Calculated properties

crystal & symmetry & system & functional & remark & result & experimental value \\
\hline
β-manganese(II) pyrovanadate & - & - & LDA+U & not the ground state & largest spin moment on one atom 4.448 μB & Mn2V2O7 (alpha, triclinic, P-1): ordered moment = 5.19 μB (single crystal, for Mn, 4 K, single-crystal neutron diffraction refinement) \\
cubic MgIr$_2$O$_4$ & Fd$\bar{3}$m, no. 227 & neutral Mg antisite on the Ir site, calculated in a cell of 28 atoms & LDA & doubtful & net spin moment of the cell 0.000 μB; largest spin moment on one atom 0.000 μB & - \\
tetragonal Mg$_2$Ag & I4/mmm, no. 139 & (001) surface plane, 5.0 Å thick layer & PBEsol & doubtful: the k-mesh, or the interpolation on it, may be too coarse & density of states within about 0.2 eV of the Fermi level 0.447 states/eV per atom & - \\
B1 lead(II) selenide & - & - & PBE & - & shear modulus (Hill average) 26.53 GPa; Young's modulus (Hill average) 66.86 GPa; elastic constant C11 112.9 GPa; elastic constant C12 13.24 GPa; elastic constant C44 16.90 GPa; Poisson's ratio (Hill average) 0.260 & shear modulus = 26.2 GPa (isotropic average of measured elastic constants), Young's modulus = 64.8 GPa, C11 = 123.7 GPa (rock salt, 298 K), C12 = 19.3 GPa (rock salt, 298 K), C44 = 16 GPa (cubic), Poisson's ratio = 0.291 (isotropic average of measured elastic constants) \\
CuPt-ordered GaAlAs$_2$ & - & (11$\bar{2}$0) surface plane, 8.1 Å thick layer & PBE+D3 & - & ionization energy 5.20 eV & - \\
IrCuAl4 & I422 & Zn substituting for Al, 1 in 16 & PBEsol & - & substitution energy 0.56 eV & - \\
monoclinic Ti$_2$CN & C2/m, no. 12 & (010) surface plane, 6.0 Å thick layer & PBEsol & - & surface energy 3.49 J/m2 & - \\
Zr5CuPb3 & P63/mcm & Au substituting for Cu, 1 in 4 & SevenNet-0 (machine-learned potential) & - & substitution energy -0.56 eV & - \\
monoclinic W$_2$MoSi$_6$ & C2/m, no. 12 & (100) surface plane, 11.8 Å thick layer & PBEsol & - & work function 4.87 eV & - \\
rhombohedral ScInN$_2$ & R$\bar{3}$m, no. 166 & - & PBE & - & lattice constant a 3.269 Å; lattice constant c 31.76 Å; density 6.367 g/cm³; mean distance to the nearest neighbour 2.291 Å; shortest distance between two atoms 2.258 Å & - \\
In3Ga5As8 & Amm2 & - & GFN1-xTB (tight binding) & doubtful: the cell isn't fully relaxed & volume 24.5 Å³/atom & - \\
cubic cobalt metal (Co) & Fm$\bar{3}$m, no. 225 & (110) surface plane, 6.1 Å thick layer & PBEsol & - & surface energy 2.91 J/m2 & Co (Fm-3m): mean surface energy = 2.282 J/m² (high temperature, near melting point) \\
TlGaSeTe & P3m1 & sheet, 1 layer & PBE+D3(BJ) & - & cleavage energy 0.31 J/m2 & - \\
trigonal TaW$_2$SnSe$_3$S$_5$ & P3m1, no. 156 & neutral Se vacancy defect (next to 3 W), calculated in a cell of 48 atoms & PBE+D3(BJ) & - & mean outward shift of the defect site's first shell of neighbours -0.038 Å; largest shift of a host atom 0.376 Å & - \\
monoclinic PtPdMg$_2$ & C2/m, no. 12 & - & PBE & - & shortest distance between two atoms 2.722 Å & - \\
rhombohedral antimony arsenide (SbAs) & R3m, no. 160 & (11$\bar{2}$0) surface plane, 18.3 Å thick layer & MACE-MPA-0 (machine-learned potential) & - & surface energy 0.48 J/m2 & - \\
trigonal zinc germanium dinitride (ZnGeN$_2$) & P3m1, no. 156 & neutral interstitial H, relative to the pure elements, supercell of 36 atoms & PBEsol & - & formation energy 0.49 eV & - \\
tetragonal Sr$_2$SeS & P4/mmm, no. 123 & (110) surface plane, 12.4 Å thick layer & PBE & - & surface energy 0.35 J/m2 & - \\
triclinic NbWMo$_2$S$_8$ & P1, no. 1 & neutral S vacancy defect (site 1 of 8), relative to the pure elements, supercell of 24 atoms & LDA & doubtful: it includes the strain energy of another functional's geometry & formation energy 4.01 eV & - \\
cubic Zn$_3$Pb & Pm$\bar{3}$m, no. 221 & - & RPBE & - & formation energy 0.25 eV/atom & - \\
rhombohedral SiGe & R$\bar{3}$m, no. 166 & (11$\bar{2}$0) surface plane, H-passivated thin film, t = 4.0 Å & PBEsol & doubtful: it includes the strain energy of another functional's geometry & surface energy relative to the bulk and H2 molecules 0.244 J/m² & - \\
tetragonal Pb$_2$SSe & P4/mmm, no. 123 & (110) surface plane, 12.0 Å thick layer & LAK & - & ionization energy 4.51 eV & - \\
CrOCl & - & Sn substituting for Cr in a sheet, 1 in 8 & PBE+U & doubtful & ionization energy 5.47 eV & - \\
CuOsO3 & R-3c & - & SevenNet-0 (machine-learned potential) & - & formation energy -0.75 eV/atom & - \\
trigonal elemental selenium (Se) & P3$_1$21, no. 152 & neutral interstitial Cu, relative to the pure elements, supercell of 27 atoms & LDA & - & formation energy 1.27 eV & - \\
HfSnMoS6 & - & sheet & PBE & doubtful: the gap is so narrow that the bands may be inverted & mean electron effective mass 0.43 m_e & - \\
Sn4S7Se & Pm & - & PET-MAD-S 1.6+D3(BJ) (machine-learned potential) & - & formation energy -0.58 eV/atom & - \\
Ge2Sc2Te5 & P-3m1 & - & SCAN & - & calculated widest gap near the Fermi level 0.700 eV; calculated gap between filled and empty levels 0.700 eV & - \\
trigonal barium zirconium trisulfide (BaZrS$_3$) & P3m1, no. 156 & (11$\bar{2}$0) surface plane, 4.5 Å thick layer & PBEsol & - & ionization energy 5.42 eV & - \\
orthorhombic HfSnGe$_2$O$_8$ & Cmm2, no. 35 & neutral O vacancy defect (site 4 of 4), relative to the pure elements, supercell of 24 atoms & LDA & doubtful: it includes the strain energy of another functional's geometry & formation energy 4.66 eV & - \\
HfSn2S6 & C2/m & sheet, 2 layers & LDA & - & hole mass (harmonic mean over directions) 0.374 m_e & - \\
tetragonal zinc chromite (ZnCr$_2$O$_4$) & I4$_1$/amd, no. 141 & N replacing O, site fraction 1/16 & r2SCAN & - & net spin moment of the cell 1 μB; largest spin moment on one atom 2.406 μB & - \\